DFT (PBE) gives SnTiPb2O6 in No. 123 (external pressure of 15 GPa) a lattice constant a of 3.952 Å, a lattice constant c of 7.860 Å, a density of 9.156 g/cm³, a mean distance to the nearest neighbour of 2.104 Å, a shortest distance from O to its first shell of neighbours of 1.896 Å and a longest distance from O to its first shell of neighbours of 2.035 Å.
DFT (PBE) gives WV2TiN4 in No. 25 (+1.6% (001) biaxial strain) a lattice constant a of 2.863 Å, a lattice constant b of 5.544 Å, a lattice constant c of 4.827 Å, a density of 8.445 g/cm³, a mean distance to the nearest neighbour of 2.117 Å and a shortest distance from W to its first shell of neighbours of 2.096 Å.
DFT (r2SCAN) gives MoTaCSi in No. 160 (+1.6% (0001) biaxial strain) a lattice constant a of 3.156 Å, a lattice constant c of 19.06 Å, a density of 9.609 g/cm³, a mean distance to the nearest neighbour of 2.279 Å, a shortest distance from Mo to its first shell of neighbours of 2.127 Å and a longest distance from Mo to its first shell of neighbours of 2.127 Å.
PBE+D3(BJ) predicts that SnHfS2Se2 in No. 6 has a lattice constant a of 5.969 Å, a lattice constant b of 3.676 Å, a lattice constant c of 6.538 Å, a density of 6.011 g/cm³, a mean distance to the nearest neighbour of 2.579 Å and a β of the conventional cell of 91.13 °.
rev-vdW-DF2 predicts that ordered W0.5Mo0.5Se1.5Te0.5 in No. 156 (-2.25% strain applied along the [11-20] axis) has a lattice constant a of 3.353 Å, a lattice constant c of 13.35 Å, a density of 8.347 g/cm³, a mean distance to the nearest neighbour of 2.568 Å, a shortest distance from Te to its first shell of neighbours of 2.712 Å and a longest distance from Te to its first shell of neighbours of 2.727 Å.
DFT (PBEsol) gives InTi2C MAX phase a lattice constant a of 3.108 Å, a lattice constant c of 14.03 Å, a density of 6.296 g/cm³, a mean distance to the nearest neighbour of 2.330 Å, a shortest distance from C to its first shell of neighbours of 2.107 Å and a longest distance from C to its first shell of neighbours of 2.107 Å. In the lab, it shows a = 3.134, c = 14.077 Å (polycrystal, X-ray diffraction) and a density of 6.2 g/cm³ (theoretical density from lattice parameters).
DFT (PBEsol) predicts that NbVO4 in No. 65 (-1% (010) biaxial strain) has a lattice constant a of 6.503 Å, a lattice constant b of 6.692 Å, a lattice constant c of 2.925 Å, a density of 5.424 g/cm³, a mean distance to the nearest neighbour of 1.957 Å and a shortest distance from O to its first shell of neighbours of 1.940 Å.
DFT (PBEsol) predicts that Sn4CuAu3 in No. 51 (+2% strain applied along the [001] axis) has a lattice constant a of 5.435 Å, a lattice constant b of 4.172 Å, a lattice constant c of 15.26 Å, a density of 10.84 g/cm³, a mean distance to the nearest neighbour of 2.740 Å and a shortest distance from Cu to its first shell of neighbours of 2.668 Å.
DFT (r2SCAN) predicts that GaB2N3 in P3m1 has a lattice constant a of 2.767 Å, a lattice constant c of 13.88 Å, a density of 4.812 g/cm³ and a mean distance to the nearest neighbour of 1.620 Å.
DFT (PBEsol) gives LaH2F in No. 191 (-3% strain applied along the [11-20] axis) a lattice constant a of 4.143 Å, a lattice constant c of 4.618 Å, a density of 3.950 g/cm³, a mean distance to the nearest neighbour of 2.313 Å, a shortest distance from F to its first shell of neighbours of 2.309 Å and a longest distance from F to its first shell of neighbours of 2.309 Å.
DFT (PBE) gives Cu2AgCo2 in No. 166 (+2.4% (0001) biaxial strain) a lattice constant a of 2.695 Å, a lattice constant c of 31.55 Å, a density of 8.857 g/cm³, a mean distance to the nearest neighbour of 2.529 Å, a shortest distance from Cu to its first shell of neighbours of 2.559 Å and a longest distance from Cu to its first shell of neighbours of 2.779 Å.
PBE+U predicts that CrAu2MgF7 in No. 74 has a lattice constant a of 7.379 Å, a lattice constant b of 10.21 Å and a lattice constant c of 8.492 Å.